Computed values

crystal & space group & system & functional & result & experiment \\
\hline
CsInTe₂ & C2/c & on the r2SCAN+rVV10 structure & r²SCAN0 & calculated bandgap 3.22 eV & CsInTe2 (I4/mcm): band gap 2.16 eV \\
zircon-type LuVO₄ & I4₁/amd & - & BLYP & a 7.148 angstrom; unit cell dimension c 6.323 angstrom & a = 7.027, c = 6.231 Å (295 K, powder XRD) \\
orthorhombic I & - & - & r²SCAN+rVV10 & a 7.337 angstrom; b 4.545 angstrom; unit cell dimension c 9.757 angstrom & a = 7.265, c = 9.791 Å (on the paper's own axes) \\
NiSO₄ & Cmcm & - & r2SCAN meta-GGA & cohesive energy (E_c) 4.54 eV per atom & - \\